## tetragonal Ag2S4SiZn in #121
PBEsol results
lowest Γ-point phonon frequency excluding acoustic modes (imaginary reported as negative): 50.23 1/cm

## Cd2OS in P3m1
r2SCANh results
computed E_gap: 0.50 eV

## orthorhombic CdCu2S2Te2Ti in #42, at a pressure of 2 GPa
HSE06 results
V/N: 23.7 Å³ per atom

## LaGa3Al4 in P4/mmm
PET-OMat-S (machine-learned potential) results
E_form: -0.25 eV per atom

## orthorhombic CN2Ta3 in #38
LAK results
DOS within ~0.2 eV of EF: 0.205 states/eV per atom

## tetragonal AlB2Ru2 in #127
MACE-MPA-0 (machine-learned potential) results
remark: doubtful: it relaxed to a cell whose proportions differ from the given one's by over 8%
bulk modulus K: 348 GPa

## tetragonal ordered BeS0.5Te0.5 in #122, +3.6% equibiaxial strain in (001), other strain components zero
r2SCAN results
remark: without LO-TO splitting
highest optical phonon frequency at Γ: 543 1/cm

## cubic magnesium peroxide in #205, +3% [001] uniaxial strain, lateral dimensions fixed
r2SCAN results
remark: without LO-TO splitting
highest optical phonon frequency at Γ: 893 1/cm

## orthorhombic Ir2Mg3Pd in #65
HSE06 results
E_form: -0.54 eV per atom

## hexagonal RhRu7 in #187
PBEsol results
resistivity ρ at 300 K: 7.8 μΩ·cm

## Ni6SnPb in Cmmm
AM05 results
DOS within ~0.4 eV of EF: 0.923 states/eV per atom
ΔE_mix vs. I4/mmm Ni3Sn and I4/mmm Ni3Pb: 2.061 meV atom⁻¹

## monoclinic ordered AlSiAs0.75P0.25 in #8
PBEsol results
bulk modulus K: 80 GPa

## orthorhombic CMoNTi3 in #44
r2SCAN results
resistivity ρ at 300 K: 41.1 μΩ·cm

## tetragonal As2BaLu2 in #139
PET-MAD-S 1.6 (machine-learned potential) results
E_form: -1.13 eV per atom

## SnFe3Ge2 in P6/mmm, -1.5% uniaxial strain along [11-20], other dimensions held
BEEF-vdW results
remark: doubtful
E(ε) − E(0): 2.503 meV atom⁻¹
axial stress under uniaxial loading (tensile positive): -3.137 GPa

## monoclinic Ag3InSr2 in #8
PET-MAD-S 1.6 (machine-learned potential) results
E_form: -0.36 eV per atom

## triclinic Ga2MgSSe2Te in #1
DD-r2SCANH+SOC results
computed E_gap: 3.13 eV

## monoclinic ordered K0.5Na0.5AgC2N2 in #10, at a pressure of 4 GPa
PBEsol results
largest Ag–ligand distance in the first coordination shell: 2.007 Å
relative change in volume ΔV/V0: -22.98 %

## rock-salt ThN in Fm-3m
r2SCAN results
bulk modulus K: 187 GPa
measured: bulk modulus = 175 GPa (high-pressure X-ray diffraction)

## monoclinic H2Rb2Se in #15, cell parameters taken from Rb2H2Te
HSE06 results
computed min. direct gap: 3.513 eV

## triclinic ordered Cd0.5Hg0.5C2N2Se1.5S0.5 in #1
r2SCAN results
remark: doubtful: two programs disagree under PBEsol
a-axis lattice constant: 4.546 Å

## tetragonal InRh2Zn in #123
HISS results
V/N: 14.7 Å³ per atom

## orthorhombic AgMo4Pt3 in #35
EAM (force field) results
bulk modulus K: 139 GPa

## orthorhombic AuCu4Li5 in #65
LDA results
E_form: -0.13 eV per atom